{"formula": "Co3Sb", "sg": "Pm-3m", "xc": "GGA-PBEsol", "minimum optical phonon frequency ω_min at the Γ point (imaginary modes negative) [cm^-1]": 156.1}
{"formula": "TaPt6Sn", "sg": "P4/mmm", "xc": "r²SCAN", "near-Fermi-level density of states (DOS, window half-width ≈ 0.2 eV) [states/eV per atom]": 0.471, "polycrystalline shear modulus in the Voigt-Reuss-Hill approximation [GPa]": 72.83, "Hill Young's modulus EH [GPa]": 198.2, "single-crystal elastic constant C11 [GPa]": 344.4, "single-crystal elastic constant C12 [GPa]": 191.6, "single-crystal elastic constant C13 [GPa]": 185.2}
{"formula": "SrHfSn₂O₆", "sg": "F4̄3m", "xc": "HSE", "remark": "doubtful", "average electron effective mass [m_0]": 0.35}
{"formula": "zincblende GaN", "sg": "F4̄3m", "case": "[110] axis strained uniaxially by -0.8%", "xc": "mTASK", "directionally averaged hole effective mass (harmonic mean) [m_0]": 0.375, "lab value": "unstrained GaN (hexagonal, P63mc): hole mass 0.8 m_e (300 K)"}
{"formula": "TaMoSi₂C₄", "sg": "P3m1", "xc": "r²SCAN", "atomic volume [Å^3/atom]": 12.0}
{"formula": "Co₂SbPO₆", "sg": "Cmcm", "xc": "PET-OMat-S (machine-learned potential)", "remark": "not the ground state", "atomic volume [Å^3/atom]": 12.7}
{"formula": "Mg₂HgCdSe₄", "sg": "P3", "xc": "MS0", "directionally averaged hole effective mass (harmonic mean) [m_0]": 0.319}
{"formula": "Ti₂Co₄GaAl", "sg": "P4/mmm", "case": "P4/mmm atomic arrangement with 67% mixed pairs", "xc": "r²SCAN", "net magnetic moment μ [μB/atom]": 0.25}
{"formula": "V₂CrRh₅", "sg": "Cm", "xc": "r²SCAN", "remark": "doubtful", "net magnetic moment μ [μB/atom]": 0.16}
{"formula": "SnSc2Se4", "sg": "R-3m", "xc": "LDA", "ΔEf [eV atom⁻¹]": -1.35}
{"formula": "Sr2Au4AgSn3", "sg": "P-4m2", "case": "+1% biaxial strain in the (001) plane", "xc": "r²SCAN", "calculated band-gap energy [eV]": 0.00}
{"formula": "Cu₄NiAl₅", "sg": "P4/mmm", "xc": "r²SCAN+rVV10", "ΔEf [eV atom⁻¹]": -0.29}
{"formula": "BaOsFeO₆", "sg": "P312", "xc": "GGA-PBEsol", "remark": "doubtful", "atomic volume [Å^3/atom]": 14.0}
{"formula": "HgZn₃SSe₃", "sg": "Cm", "xc": "LDA", "average electron effective mass [m_0]": 0.07}
{"formula": "CoPt₃", "sg": "Pm3̄m", "xc": "HSE", "near-Fermi-level density of states (DOS, window half-width ≈ 0.2 eV) [states/eV per atom]": 0.574, "spin polarization near the Fermi level [%]": 2.55, "polycrystalline shear modulus in the Voigt-Reuss-Hill approximation [GPa]": 81.69, "Hill Young's modulus EH [GPa]": 218.3, "single-crystal elastic constant C11 [GPa]": 285.1, "single-crystal elastic constant C12 [GPa]": 190.7, "lab value": "C11 297 GPa (L12 ordered (Cu3Au type), single crystal, 300 K, inelastic neutron scattering)"}
{"formula": "YVS4", "sg": "I41/a", "xc": "r²SCANh", "calculated band-gap energy [eV]": 1.29}
{"formula": "La₂Rh₄PdBi₃", "sg": "P4̄m2", "xc": "GGA-PBEsol", "bulk modulus B [GPa]": 112}
{"formula": "In₃GaSb₄", "sg": "I4̄2m", "case": "[110] axis strained uniaxially by +2%", "xc": "r²SCAN", "mean transverse normal strain [%]": -0.496}
{"formula": "Au2In4Pb", "sg": "I4mm", "xc": "r²SCAN", "ΔEf [eV atom⁻¹]": -0.07}
{"formula": "LaNiRuIn2", "sg": "P4/nmm", "xc": "GGA-PBEsol", "atomic volume [Å^3/atom]": 20.8}
{"formula": "C3H5N3O8", "sg": "Cmc21", "case": "-1.5% biaxial strain in the (001) plane, other dimensions held", "xc": "r²SCAN+rVV10", "remark": "doubtful", "average electron effective mass [m_0]": 6.28}
{"formula": "CaC₂", "sg": "I4/mmm", "case": "-3.6% equibiaxial strain in (110), other strain components zero", "xc": "WC", "remark": "doubtful", "average electron effective mass [m_0]": 0.39}
{"formula": "TaPd", "sg": "P4/nmm", "case": "-2% uniaxial strain along [100]", "xc": "EAM (force field)", "atomic volume [Å^3/atom]": 17.1}
{"formula": "MgZrRhIn", "sg": "F4̄3m", "xc": "optB86b-vdW", "ΔEf [eV atom⁻¹]": -0.47}